[hybrid DFT (HSE06)] In4GaAs5 (I-4m2): computed VBM–CBM gap = 0.43 eV [measured: In0.8Ga0.2As (alloy, zinc blende, F-43m): band gap 0.51 eV (film, 300 K, photoluminescence)]
[DFT (r2SCAN)] (10-10) HfMgSc₂ surface (R-3m), d_slab = 3.7 Å: computed VBM–CBM gap = 0.00 eV
[DFT-LDA] ordered Ag₂CdGeSe₀.₅S₀.₅Te₃ (Pm): computed VBM–CBM gap = 0.00 eV
[r2SCAN+D3(BJ)] tetragonal antiperovskite ClHLi₂O, sheet, 1-layer-thick film: computed VBM–CBM gap = 4.43 eV
[PBEsol+SOC] (110) CoH₆LaSr surface (F-43m), d_slab = 5.1 Å: computed VBM–CBM gap = 0.00 eV
[hybrid DFT (HSE06)] LaPd2SbP (P4/nmm), (100) surface, 4.5 Å film: computed VBM–CBM gap = 0.00 eV
[DFT (r2SCAN)] (100) Ir₈Pt surface (I4/mmm), d_slab = 4.1 Å: computed VBM–CBM gap = 0.00 eV
[GW (G0W0@r2SCAN)] CaAg2S2 (P-3m1), (11-20) surface, 4.1 Å film: computed VBM–CBM gap = 3.08 eV
[DFT-LDA] thallous thiocarbonate (C2/c): computed VBM–CBM gap = 1.60 eV
[BLYP] Ca₂MgRh₃ (P6₃/mmc): computed VBM–CBM gap = 0.00 eV
[hybrid DFT (HSE06)] CuGe₂MnSr (I-4m2): computed VBM–CBM gap = 0.00 eV
[optB88-vdW] (110) CoSe₄Ti₂ surface (C2/m), d_slab = 10.0 Å: computed VBM–CBM gap = 0.00 eV
[hybrid DFT (HSE06)] (101) AlCu₂Sc₃ surface (P4/mmm), d_slab = 9.2 Å: computed VBM–CBM gap = 0.00 eV
[hybrid DFT (HSE06)] (010) ordered In₀.₇₅Ga₀.₂₅P₀.₇₅Sb₀.₂₅ surface (Amm2), d_slab = 20.9 Å: computed VBM–CBM gap = 0.72 eV
[HISS+SOC] (010) δ-platinum dibismuthide surface, d_slab = 10.2 Å: computed VBM–CBM gap = 0.00 eV [measured: bulk PtBi2 (phase not stated): band gap 0 eV (a metal, no gap)]
[hybrid DFT (HSE06)] ZrAu2Al2, (100) film, about 8 Å thick, with In for the outermost Al: computed VBM–CBM gap = 0.00 eV